Simulation summary

With HSE, we obtain for CaTi2Au3 (space group P4/mmm) a net moment of 0.4 μB per atom. With MACE-MPA-0 (machine-learned potential), we obtain for α-SnS (space group Pnma) (-2.4% biaxial strain in the (010) plane) a volume of 25 Å³ per atom. In the lab, unstrained SnS (Pnma) shows a volume of 24.19 Å³/atom (diffraction). Calculations on TiCoSi (space group P-62m) (-1.2% uniaxial strain along [11-20]) with r²SCAN yield a density of states within about 0.2 eV of the Fermi level of 0.625 states/eV per atom, an energy relative to the unstrained cell of 1.495 meV/atom and a uniaxial stress, positive in tension of -3.373 GPa. Calculations on Rb4Sn3GeSb2Bi2 (space group Cm) with HSE yield a hole mass (harmonic mean over directions) of 0.258 m_e and an energy of mixing from Rb2Sn2SbBi and Rb2Ge2SbBi in the P3m1 structure of 8.890 meV/atom. With HSE, we obtain for Al4CO4 (space group Cmc21) (+2% uniaxial strain along [010], other dimensions held) a theoretical band gap of 5.2 eV. With r²SCAN, we obtain for zinc monoselenide (space group P6_3/mmc) an energy of formation of -0.5 eV per atom. Experimentally, ZnSe (F-43m) has a formation enthalpy of -39.9 kcal/mol, or -0.865 eV/atom. Calculations on Y3Au2In (space group P4/mmm) (-2% biaxial strain in the (100) plane) with GGA-PBEsol (remark: without LO-TO splitting) yield a top optical phonon of 172 cm⁻¹. Calculations on NaAg3HfS4 (space group P-43m) with GGA-PBEsol yield a hole mass (harmonic mean over directions) of 0.714 m_e, a shear modulus (Hill average) of 14.11 GPa, a Young's modulus (Hill average) of 37.77 GPa, an elastic constant C11 of 70.26 GPa and an elastic constant C12 of 23.46 GPa. With r²SCAN, we obtain for RaMgPH (space group P3m1) (-1% biaxial strain in the (0001) plane) a strain normal to the (0001) plane of 0.899 %. Calculations on Li2LaBiTe4 (space group P2/m) with GGA-PBEsol yield a static permittivity of 50. Calculations on 1T-niobium(IV) telluride (space group P-3m1) (at 1 GPa) with r²SCAN+D3(BJ) yield a lowest optical phonon at the zone centre (negative if imaginary) of 114.3 cm⁻¹. With r²SCAN0, we obtain for Cs2PdO2 (space group Cmc2_1) a theoretical smallest direct gap of 3.531 eV.